First-principles data

With r²SCAN, we obtain for PdCuIn2 (space group P-6m2) a formation energy of -0.12 eV per atom.

With DD-PBE0, we obtain for 4H-ZnS an onset of strong absorption (10 per μm) of 4.652 eV, a reflectance at 589 nm of 16.50 %, a refractive index at 589 nm of 2.368, an extinction coefficient at 589 nm of 0.000, a refractive index at 193 nm of 3.119 and an extinction coefficient at 193 nm of 1.304. When ZnS (phase not stated) is measured, the refractive index is 2.36 (at 600 nm).

With AM05, we obtain for Co2IrNi3Ga2 (space group P-4m2) (biaxially strained by +1.5% in the (001) plane, cell otherwise fixed) a magnetic moment of 0.55 μB per atom.

With HSE, we obtain for chalcopyrite CdGeAs2 (space group I-42d) (+0.75% biaxial strain in the (110) plane) a calculated band gap of 0.48 eV. Measurements on unstrained CdGeAs2 (I-42d) find a band gap of 0.57 eV.

With r²SCAN, we obtain for Ta2Nb5 (space group I4/mmm) a calculated band gap of 0.00 eV.

Calculations on CsCu2P (space group I4_1/amd) with GLLB-SC (remark: doubtful) yield a hole mass (harmonic mean over directions) of 0.933 m_e.

Calculations on V4AlB5 (space group Amm2) (at 1.5 GPa) with r²SCAN yield a longest distance from V to its first shell of neighbours of 2.370 Å and a change in volume of -0.666 %.

With HSE06+D3, we obtain for CO2 (space group Pbcn) (external pressure of 3 GPa) an electron effective mass of 0.72 electron masses.

Calculations on SrPdAl2 (space group P21/m) with r²SCAN yield an elastic Debye temperature of 322.3 K.

With MACE-MPA-0+D3(BJ) (machine-learned potential), we obtain for C6H6N2O2Te (space group P-1) a volume of 12.1 Å³ per atom.

With r²SCAN, we obtain for In3PAs2 (space group P-3m1) a lattice constant a of 3.965 Å, a lattice constant c of 9.792 Å, a density of 6.542 g/cm³ and a mean distance to the nearest neighbour of 2.793 Å.

Calculations on Zn2HgS2Te (space group I-4m2) with r²SCAN yield a hole mass (harmonic mean over directions) of 0.215 m_e.

With GGA-PBEsol, we obtain for SrYAuS3 (space group C2/m) (remark: without LO-TO splitting) a highest zone-center phonon of 288 cm⁻¹.

Calculations on Sn3O4 (space group P2_1/c) (uniaxial strain ∥ [001]: +1.5%) with rev-vdW-DF2 yield a volume of 16.8 Å³ per atom.

With rVV10, we obtain for C2H8ClNOSn (space group P-1) a volume of 11.3 Å³ per atom.

With PBEsol+D3, we obtain for BNH5Br (space group Cmc2_1) (remark: doubtful) a hole mass (harmonic mean over directions) of 1.496 m_e.